Computed values

orthorhombic GeO4Zn2 in #65 by rigid-ion Morse (force field) (remark: without LO-TO splitting) → highest zone-center phonon 845 cm-1 [measured: GeO4Zn2 (R-3): highest zone-centre phonon 802 cm⁻¹ (micro-Raman)]
orthorhombic Cd2HgSTe2 in #44 by Stillinger-Weber (force field) (remark: without LO-TO splitting) → highest zone-center phonon 343 cm-1
orthorhombic MgO3V in #63, +1.6% (100) biaxial strain, out-of-plane dimension fixed by PBEsol (remark: without LO-TO splitting) → highest zone-center phonon 951 cm-1
rhombohedral Al2Ga2N5Sc in #160, +0.5% equibiaxial strain in (0001) by r2SCAN (remark: without LO-TO splitting) → highest zone-center phonon 802 cm-1